Calculated properties

Formula & Symmetry & System & Theory & Calculated Eg^dir [eV] & experimental value \\
\hline
hexagonal Ga2 Se1 Te1 & P6_3mc & free-standing 2D crystal, 1-layer slab & HSE06@PBE & 1.927 & GaTe0.5Se0.5 (alloy, monoclinic, C2/m): band gap 1.8 eV (nanostructure, photoluminescence) \\
wurtzite MgO & P63mc & (10-10) surface, 11.4 Å film & HSE & 4.490 & bulk MgO (rock-salt, Fm-3m): band gap 7.8 eV (approximate) \\
rhombohedral Ga1 Te1 & R3m & free-standing 2D crystal, 2 layers thick & rSCAN & 1.757 & Ga1 Te1 (P63/mmc): smallest direct gap 1.45 eV (film, optical transmission) \\
trigonal C2 Cs2 Pt1 & P-3m1 & - & PW91 & 1.286 & - \\
(11-20) trigonal Mg1 O2 Zn1 surface & P3m1 & 6.6-Å-thick slab & PBE+D3(BJ) & 2.229 & Mg1 O2 Zn1 (alloy, P63mc): band gap 4.5 eV (film) \\
monoclinic Ag1 Co2 Li1 O4 & C2/m & - & GGA-PBE & 0.615 & - \\
antifluorite Li2S & - & - & GGA-PBEsol & 4.096 & - \\
orthorhombic Ge2 I1 N1 & Pmn2_1 & free-standing 2D crystal, 2 layers thick & GGA-PBE & 0.934 & - \\
(11-20) rhombohedral Br1 K1 O3 surface & R3m & 12.1-Å-thick slab & HSE06@PBE & 5.653 & - \\
(110) zinc-blende ZnS surface & F-43m & 9.5-Å-thick slab & PBE0@PBE & 4.287 & bulk ZnS (zincblende, F-43m): band gap 3.8 eV (direct) \\
(11-20) trigonal C2 K2 Pt1 surface & P-3m1 & 10.2-Å-thick slab & HSE06@PBE & 1.425 & - \\
(11-20) hexagonal Y2O2S surface & - & 7.5-Å-thick slab & HSE06@PBE & 3.860 & - \\